Computed values

Compound  Space group  Case  experiment  Theory  Volume [Å³/atom]
tetragonal CeIrSi3  I4mm, No. 107  -  -  PBEsol+U  17.1
orthorhombic SrCa2SSe2  Immm, No. 71  -2.4% biaxial strain parallel to (001)  -  GGA-PBEsol  24.9
PdAuSn4  P4/mmm  -  -  SevenNet-l3i5 (machine-learned potential)  24.9
tetragonal ZrSiO4  I4_1/amd, No. 141  +1.5% biaxial strain parallel to (110)  unstrained ZrSiO4 (I41/amd): volume 10.95 Å³/atom (diffraction)  r²SCAN  11.1
orthorhombic LaMn2Ge2  Fmmm, No. 69  -  -  HSEsol  20.0
Ir2AgAuSn8  I4/mmm  -  -  optB88-vdW  24.1
orthorhombic AlRuGa  Cmcm, No. 63  -  -  WC  14.0
K6Cd3O  C2/m  -  -  GGA-PBEsol  37.5
InGa5Te3Se3  Cm  +1% uniaxial strain along [010]  -  HSE06+D3(BJ)  26.9
tetragonal MgBeGe2P4  I-4, No. 82  -  -  r²SCAN  19.7
rhombohedral C5Ge2Si3  R3m, No. 160  -  -  GGA-PBEsol  10.9
rhombohedral V5Si  R-3m, No. 166  -  -  HISS  12.9
rhombohedral NiPtF6  R-3, No. 148  -  volume 12.00 Å³/atom (diffraction)  DFT-LDA  10.8
tetragonal Zn4SeS2Te  I-4, No. 82  -  -  Stillinger-Weber (force field)  22.8
monoclinic MgCdHgS3  Cm, No. 8  -  -  DFT-LDA  23.4
monoclinic Hg4S2SeTe  Cm, No. 8  -  -  PBEsol+D3(BJ)  27.4